[PBEsol+SOC] ordered Pt2Ge0.5Si0.5 (P-6m2), at 6 GPa: density of states within about 0.2 eV of the Fermi energy = 0.491 states/eV per atom
[PET-OMat-S (machine-learned potential)] Ge2Ga2Te5 (Cm): minimum optical phonon frequency ω_min at the Γ point (imaginary modes negative) = -73.59 cm-1
[PBEsol] spinel magnesium ferrite (remark: not the ground state): average volume per atom = 11 Å^3/atom [expt.: volume 10.43 Å³/atom (diffraction)]
[r2SCAN] Ru5Co (P-3m1): magnetic moment = 0.3 μB per atom
[PBEsol] Cs2PbSnCl6 (P4/mmm), +3.6% shear strain between [110] and [001]: mh* (harmonic average over directions) = 0.116 m₀, strain energy = 0.702 meV per atom, σ_shear = 0.180 GPa
[rev-vdW-DF2] TaWSe4 (P-6m2), +4.5% biaxial strain in the (0001) plane: average volume per atom = 23 Å^3/atom
[PBEsol] In5PAs4 (I-4), -2% biaxial strain in the (001) plane (remark: without LO-TO splitting): maximum zone-center phonon frequency (no LO-TO splitting) = 313 cm-1
[PET-OMat-S (machine-learned potential)] Tl4C3 (R-3m): minimum optical phonon frequency ω_min at the Γ point (imaginary modes negative) = -50.02 cm-1
[PBEsol] ZrGeSiN4 (Cm) (remark: doubtful): average nearest-neighbor distance = 1.858 Å, a-axis lattice constant = 10.39 Å
[GW (G0W0 from PBE)] Cs2TeCl6 (Fm-3m): theoretical band-gap energy = 3.9 eV [expt.: optical gap 2.51 eV (powder, optical absorption edge)]
[PBEsol] CaNi5 (P6/mmm): average volume per atom = 13 Å^3/atom
[PBE] TiNbGe4 (F222), at 10 GPa: density of states within about 0.2 eV of the Fermi energy = 0.318 states/eV per atom
[PBE] CoIrAl2 (Pmma): density of states within about 0.2 eV of the Fermi energy = 0.401 states/eV per atom
[LDA] TiSi4C5 (R3m), at 6 GPa: mh* (harmonic average over directions) = 0.772 m₀
[PBEsol] SnGeSi2O8 (Pm), +1.6% uniaxial strain along [001]: conduction-band effective mass = 0.32 m₀
[PBEsol] Li2InSn (Fm-3m): minimum optical phonon frequency ω_min at the Γ point (imaginary modes negative) = 80.21 cm-1
[PBE+D3(BJ)] WMoSSe3 (P3m1): average volume per atom = 19 Å^3/atom
[PBEsol] BaIn2 (P4/nmm): B0 = 28 GPa
[PET-MAD-S 1.6 (machine-learned potential)] Cu2CdSiSe4 (I-4): B0 = 63 GPa
[PBEsol] WTiN2 (P-3m1): calculated density = 11.13 g cm⁻³, average nearest-neighbor distance = 2.137 Å, a-axis lattice constant = 2.829 Å, cell parameter along the c axis = 5.592 Å, average nearest-neighbor distance at the 6-coordinate Ti site = 2.125 Å
[MACE-MPA-0 (machine-learned potential)] MnFe2Pt3Ni6 (Pmm2): ΔHf = -0.2 eV/atom
[GFN1-xTB (tight binding)] NbW3Se8, sheet: theoretical band-gap energy = 0.0 eV
[r2SCAN] Sn3Si7 (R3m): theoretical lowest direct bandgap = 0.366 eV
[PBEsol] ordered CdSe0.5Te0.5 (P3m1), at 2 GPa: average volume per atom = 30 Å^3/atom